Simulation summary

formula	space group	system	expt.	functional	remark	mean atomic volume [A^3/atom]
VNb3Co4	I4/mmm	-	-	SOGGA	-	13
Ga4N2PSb	Cm	-	-	HSE06	-	19
Ag3Pt	Pm-3m	+2% uniaxial deformation along [111]	-	PET-OMAD-S (machine-learned potential)	-	16
GaAlIn4N6	Pm	+1% uniaxial deformation along [100]	-	GFN1-xTB (tight binding)	-	16
SnSb2S2Te2	R3m	+2.4% uniaxial deformation along [1-100]	-	rVV10	-	30
Al3PtTi2	P3m1	-	-	EAM (force field)	doubtful: it relaxed to a cell whose proportions differ from the given one's by over 8%	16
Mg8SeSTe6	Pm	-	-	r2SCAN	-	31
GaAl2Zr6C3	C2/m	-	-	BEEF-vdW	-	17
TaGa	Cmcm	-	-	PBEsol	-	16
wurtzite GaN	P63mc	biaxial ε∥ = -1%, (10-10) plane	unstrained GaN (P63mc): volume = 11.52 Å³/atom (diffraction)	PBEsol	-	11
InPd2Pt	P4/mmm	-	-	r2SCAN	-	16
NbLa2LiO6	P21/c	biaxial ε∥ = -0.5%, (001) plane	-	PBEsol	-	13
Cd3PFI2	Pm	-	-	PBEsol	-	32
ZnSrBaP2	Cmc21	-	-	PET-OMat-S (machine-learned potential)	-	27
LaPd2GeSi	I4mm	-	-	HSE06	-	19
CuTi2ZrN	P4/mmm	-	-	HSE06	-	15
Al7Rh	P4/mmm	-	-	r2SCAN	-	15
ordered Hg0.5Mg0.5Se0.75Te0.25	P-4m2	biaxial ε∥ = -1.6%, (100) plane	-	PET-MAD-S 1.6 (machine-learned potential)	-	29
PbLi2GeS4	I-42m	-2.4% uniaxial deformation along [001]	-	LDA	-	20
HfSr2Se4	I4/mmm	-	-	PBEsol	-	29
Ga4NP2As	Cm	-	-	SevenNet-0 (machine-learned potential)	-	19
anatase-type SnO2	I41/amd	-	SnO2 (P42/mnm): volume = 11.91 Å³/atom (diffraction)	r2SCAN	-	14
Tl2Ba2O5	Ima2	biaxial ε∥ = +1.2%, (001) plane	unstrained Tl2Ba2O5 (Pnma): volume = 18.17 Å³/atom (diffraction)	PET-MAD-S 1.6 (machine-learned potential)	-	18
PdRb2Te2	Immm	-	-	PET-OMAD-S (machine-learned potential)	-	34